Simulation summary

1. PrMn2C2 (Fddd): DFT (PBE) lattice parameter a 6.165 Å, unit-cell edge length b 8.571 Å, length of lattice vector c 9.240 Å
2. hexagonal zinc silicon nitride (P-6m2, hexagonal): r2SCAN meta-GGA lattice parameter a 3.310 Å, length of lattice vector c 4.210 Å, calculated density 5.050 g/cm³, average nearest-neighbor distance 1.911 Å
3. cubic KFe2S6 (Fd-3m, cubic), under 4 GPa pressure: DFT (PBE) (remark: not the ground state) lattice parameter a 11.11 Å, calculated density 3.326 g/cm³, average nearest-neighbor distance 2.329 Å, shortest Fe–neighbor distance in the first coordination shell 2.233 Å, longest Fe bond length in the first coordination shell 2.233 Å, relative volume change -8.240 %
4. GaGeSbTe4 (I-4m2): DFT-LDA lattice parameter a 5.862 Å, length of lattice vector c 11.38 Å, calculated density 6.577 g/cm³, average nearest-neighbor distance 2.872 Å
5. monoclinic Fe4PtNi3 (C2/m, monoclinic), (001)-plane biaxial strain: +1%: DFT (PBE) lattice parameter a 8.246 Å, unit-cell edge length b 3.661 Å, length of lattice vector c 7.167 Å, calculated density 10.18 g/cm³, average nearest-neighbor distance 2.502 Å, shortest Fe–neighbor distance in the first coordination shell 2.474 Å
6. cubic Pb2SnTiO6 (Fm-3m, cubic): DFT (PBEsol) lattice parameter a 7.992 Å, calculated density 8.808 g/cm³, average nearest-neighbor distance 2.134 Å, shortest Pb–neighbor distance in the first coordination shell 2.826 Å, longest Pb bond length in the first coordination shell 2.826 Å
7. MgSO4 (Cmcm), -1.5% biaxial strain in the (001) plane: r2SCAN meta-GGA lattice parameter a 5.094 Å, unit-cell edge length b 7.757 Å, length of lattice vector c 6.502 Å, calculated density 3.111 g/cm³, average nearest-neighbor distance 1.554 Å, shortest Mg–neighbor distance in the first coordination shell 1.992 Å; vs experiment: MgSO4 (Cmcm): a = 5.175, b = 7.876, c = 6.495 Å (300 K, diffraction, on the paper's own axes); unstrained MgSO4 (orthorhombic, Cmcm): density 2.96 g/cm³
8. rhombohedral InGaAsSb (R3m, rhombohedral): DFT (PBEsol) lattice parameter a 4.309 Å, length of lattice vector c 21.35 Å, calculated density 5.533 g/cm³, average nearest-neighbor distance 2.609 Å
9. orthorhombic SrSmNiO4 (Cmcm, orthorhombic): PBE+U lattice parameter a 5.371 Å, unit-cell edge length b 12.32 Å, length of lattice vector c 5.414 Å
10. Eu3Ni4Ga4 (I-43m): PBE+U lattice parameter a 7.524 Å; vs experiment: a = 7.505 Å (diffraction)
11. cubic LiGdPt6O8 (Pm-3, cubic): PBE+U lattice parameter a 5.840 Å
12. orthorhombic BaHfTi2O7 (Imma, orthorhombic), under 16 GPa pressure: r2SCAN meta-GGA lattice parameter a 6.739 Å, unit-cell edge length b 7.223 Å, length of lattice vector c 10.31 Å, calculated density 6.926 g/cm³, average nearest-neighbor distance 1.973 Å, shortest Ti–neighbor distance in the first coordination shell 1.816 Å